Calculated properties

crystal	space group	system	measured	functional	remark	result
NiFe	Pm-3m	at 7.5 GPa	Fe0.5Ni0.5 (alloy, Fm-3m) at ambient pressure: saturation moment per atom 1.65 μB (magnetisation)	DFT-LDA	-	total magnetic moment per atom 1.6 Bohr magnetons per atom
tin oxide (SnO2)	Fd-3m	-	-	GLLB-SC	doubtful	hole conductivity effective mass (directional harmonic mean) 3.048 m0
C1 Si1	P63mc	(0001) biaxial strain, ε = +0.8%	unstrained C1 Si1 (21R): band gap 2.85 eV (4 K, indirect, exciton energy gap (exciton binding energy not added))	GGA-PBEsol	-	calculated band-gap energy 1.8 eV
molybdenum sulfide (MoS2)	R3m	fixed MoSe2 cell	MoS2 (P63/mmc): electron mass 0.85 m_e (approximate, electron-doped surface layer, density of order 1e13 cm-2, ARPES)	optB88-vdW	-	CBM effective mass 0.63 m0
strontium scandium niobium oxide (Sr2ScNbO6)	P4/mmm	-	-	DFT-LDA	doubtful: it includes the strain energy of another functional's geometry	ΔEf -3.7 eV atom⁻¹
Co3 Ge2 S2	R-3m	-	-	PET-OMat-S (machine-learned potential)	-	cell volume per atom 14 Å3/atom
wurtzite SiGe	P63mc	-	-	GGA-PBEsol	-	unit-cell edge length a 3.899 Å; unit cell dimension c 6.442 Å; density ρ 3.943 g/cm³; mean nearest-neighbour (NN) spacing 2.393 Å
intermetallic Ti3Al5	P4/mmm	fixed Mo3Al5 cell	-	revTPSS	-	mean density of states in a window of roughly ±0.2 eV centred on EF 0.576 states/eV per atom
intermetallic BaMg2Bi2	P-3m1	-	volume 33.63 Å³/atom (diffraction)	LAK	-	cell volume per atom 36 Å3/atom
cubic perovskite PbTiO3	-	Pm-3m starting model	PbTiO3 (P4mm): volume 12.68 Å³/atom (298 K, diffraction)	GGA-PBEsol	-	cell volume per atom 12 Å3/atom
potassium calcium zirconium oxide (K2CaZrO4)	F-43m	-	-	GGA-PBE	-	density ρ 2.110 g/cm³; mean nearest-neighbour (NN) spacing 2.478 Å; unit-cell edge length a 9.513 Å; average distance from the Ca site to its 4 nearest neighbors 2.166 Å
titanium niobium nitride (TiNbN2)	Fd-3m	-	-	GGA-PBE	-	ΔEf -1.4 eV atom⁻¹